Compound & Symmetry & System & Method & Remark & Highest-frequency Γ mode without LO–TO splitting [cm⁻¹] & lab value \\
\hline
W4MoC4 & I4/m & on the lattice of Ta4MoC4 & HSE & without LO-TO splitting & 719 & - \\
Mo3WN4 & P-6m2 & uniaxial strain ∥ [11-20]: -1.6% & PET-OMat-S (machine-learned potential) & without LO-TO splitting & 616 & - \\
Sr2Hf3O8 & C2/m & at 3 GPa & r²SCAN & without LO-TO splitting & 676 & - \\
K2HgSnSe4 & I-42m & (001) biaxial strain, ε = +1.5% & GGA-PBEsol & without LO-TO splitting & 231 & - \\
BaY2S2Se2 & Cccm & - & r²SCAN & without LO-TO splitting & 316 & - \\
PtNiGeSi & Pmc21 & - & GGA-PBEsol & without LO-TO splitting & 392 & - \\
AlB2-type CaSi2 & P6/mmm & - & GGA-PBEsol & without LO-TO splitting & 426 & CaSi2 (layered Zintl phase, R-3m): highest zone-centre phonon 415 cm⁻¹ (powder, Raman spectroscopy) \\
PdCuAl2 & P4/mmm & lattice fixed to that of PdCuZn2 & PET-OMAD-S (machine-learned potential) & without LO-TO splitting & 374 & - \\
Mg2ZnN2 & I4/mmm & uniaxial strain ∥ [100]: +2% & GGA-PBEsol & without LO-TO splitting & 726 & - \\
Ni2AuIn & P4/mmm & - & r²SCAN & without LO-TO splitting & 222 & - \\
Ga3P2As & Pmn21 & - & GGA-PBEsol & without LO-TO splitting & 379 & - \\
Zr4AuInN2 & P-6m2 & - & HSE & without LO-TO splitting & 512 & - \\